[DFT (PBEsol)] GaYS3 (R3c), at 0.5 GPa: B0 = 65 GPa
[DFT (PBEsol)] ordered Sn0.25Si0.75C (P-43m), at 8 GPa: volume per atom = 11.1 Å³/atom
[PET-OMat-S (machine-learned potential)] GaIn2AsSb2 (P3m1), +2% uniaxial strain along [1-100]: energy difference ΔE with respect to the unstrained lattice = 2.307 meV atom⁻¹, uniaxial stress σ (positive in tension) = 1.153 GPa
[DFT (PBEsol)] MoNbN2 (P3m1) (remark: doubtful: it includes the strain energy of another functional's geometry): ΔHf = -0.93 eV/atom
[DFT (PBE)] AlAg (P-6m2) (remark: without LO-TO splitting): highest Γ-point phonon frequency = 249 cm^-1
[DFT (PBE)] ordered Ge1.5Si1.5C (P3m1): density of states N(E) averaged over approximately EF ± 0.2 eV = 0.194 states/eV per atom
[DFT (PBE)] In2Ni3S2 shandite, +3% uniaxial strain along [0001], other dimensions held: calculated Eg = 0.00 eV
[DFT (PBEsol)] Tl3GeF7 (P4/mbm): calculated Eg = 3.41 eV
[PET-OMat-S (machine-learned potential)] Cu2NiPt (C2/m), +3% biaxial strain in the (010) plane: volume per atom = 13.1 Å³/atom
[DFT (r2SCAN)] KLaMnO3 (C2/m): highest spin moment of any atom = 4.310 μB
[PET-OMat-S (machine-learned potential)] NiPdPtFe (Pmmm), +1.5% biaxial strain in the (010) plane, other dimensions held: energy difference ΔE with respect to the unstrained lattice = 6.979 meV atom⁻¹, ⟨σ∥⟩ (tension positive) = 5.404 GPa
[r²SCAN+rVV10] 1T-TaSe2: lowest Γ-point phonon frequency excluding acoustic modes (imaginary reported as negative) = 149.0 cm^-1
[SCAN] o-HfO2 (Pca21), +1% biaxial strain in the (001) plane: direction-averaged hole mass mh (harmonic mean) = 1.893 m_e, energy difference ΔE with respect to the unstrained lattice = 2.862 meV atom⁻¹, ⟨σ∥⟩ (tension positive) = 4.467 GPa
[DFT (LDA)] Hf2BiKSe6 (P4/mmm) (remark: doubtful: it includes the strain energy of another functional's geometry): ΔHf = -0.78 eV/atom
[DFT (LDA)] Cd2Pb3Se5 (C2/m): calculated minimum vertical band gap = 1.014 eV
[DFT (PBE)] In3Ga4AlAs8 (Pm), +2% biaxial strain in the (001) plane: longest In–neighbour distance in the first coordination sphere = 2.678 Å, strain component in the direction normal to (001) = -1.077 %
[DFT (PBE)] ScInGa2O6 (R3), +1.5% biaxial strain in the (0001) plane: energy difference ΔE with respect to the unstrained lattice = 5.342 meV atom⁻¹, ⟨σ∥⟩ (tension positive) = 5.199 GPa
[DFT (PBE)] ordered Sc0.8In0.2N (R-3m), +0.75% biaxial strain in the (10-10) plane (remark: doubtful: the result may have an error that comes from the set-up or the analysis): effective mass of electrons = 0.38 m_e
[DFT (PBEsol)] Au2ZnSiS4, freestanding sheet: calculated minimum vertical band gap = 1.705 eV
[DFT (PBEsol)] PbSnO3 (Amm2): effective mass of electrons = 0.27 m_e
[WC] ordered W0.5Mo0.5N (Pmc21): volume per atom = 10.0 Å³/atom
[DFT (PBEsol)] MnPS3, sheet, on the lattice of MnPSe3: net spin moment = 0.95 μ_B/atom
[rigid-ion Morse (force field)] Mg3ZnGe2O8 (R-3m) (remark: without LO-TO splitting): highest Γ-point phonon frequency = 881 cm^-1
[PBE+D3(BJ)] ordered Mg0.5Zn0.5O (R3m): calculated Eg = 1.77 eV [lab value: Mg0.5Zn0.5O (alloy, P63mc): band gap = 4.5 eV (film)]